We ran MACE-MPA-0 (machine-learned potential) on V2Zn3O8 in R-3m (+1% (0001) biaxial strain) and found that its energy relative to the unstrained structure is 1.272 meV atom⁻¹ and its mean biaxial stress (tension positive) is 1.721 GPa.
When Ge2MnTe4 in R-3m (+1% (0001) biaxial strain) is calculated with r²SCAN+rVV10, the volume is 27.6 Å3/atom.
We ran MACE-MPA-0 (machine-learned potential) on Pt4BSi in C2/m and found that its lowest zone-center optical phonon frequency (negative if imaginary) is -123.8 cm^-1.
When eta-Sn4Au in Ccce (uniaxial strain ε = +3.6% along [100]) is calculated with r2SCAN meta-GGA (remark: doubtful), the energy relative to the unstrained structure is 5.466 meV atom⁻¹.
We ran MACE-MPA-0 (machine-learned potential) on CoFeMn14 in P4/mmm and found that its lowest zone-center optical phonon frequency (negative if imaginary) is -44.49 cm^-1.
When Ni2CoRuSi8 in R-3m (at 3 GPa) is calculated with PBEsol+DMFT, the calculated Eg is 0.00 eV.
We ran PBEsol+DMFT on PdIr3La2Si4 in P-4m2 and found that its calculated Eg is 0.00 eV.
We ran HSE06@PBE on Al4Ga2P5As in Cm and found that its calculated Eg is 2.15 eV.
When AlGaPd2Mg4 in P-6 is calculated with DFT-LDA (remark: doubtful: the k-mesh, or the interpolation on it, may be too coarse), the average DOS within approximately ±0.4 eV of the Fermi level is 0.291 states/eV per atom.
When CClN in I4mm (at 4 GPa) is calculated with HSE06+D3, the volume is 18.2 Å3/atom. Experimentally, CClN (Pmmn) at ambient pressure has a volume of 21.63 Å³/atom (diffraction).
We ran DFT-LDA on Pt2Ti2SiGe in P21/m (at 8 GPa) and found that its calculated Eg is 0.00 eV.
When Cu8U3ScSi8 in I4mm (+4.5% (001) biaxial strain) is calculated with BEEF-vdW, the average DOS within approximately ±0.4 eV of the Fermi level is 0.928 states/eV per atom, the spin polarization around the Fermi energy is 60.63 % and the maximum spin magnetic moment on a single atom is 2.166 Bohr magnetons.
When AlYN2 in C2/m is calculated with PET-OMAD-S (machine-learned potential), the B0 is 170 GPa.
We ran HSE06 hybrid DFT on Bi3Be4Na in R-3m (remark: doubtful: it includes the strain energy of another functional's geometry) and found that its E_f is 0.29 eV/atom.
When AgAuEr in I4mm is calculated with HSE06 hybrid DFT, the calculated Eg is 0.00 eV.
When Al3Mo2 in I4/mmm is calculated with rev-vdW-DF2 (remark: doubtful), the average DOS within approximately ±0.2 eV of the Fermi level is 0.529 states/eV per atom.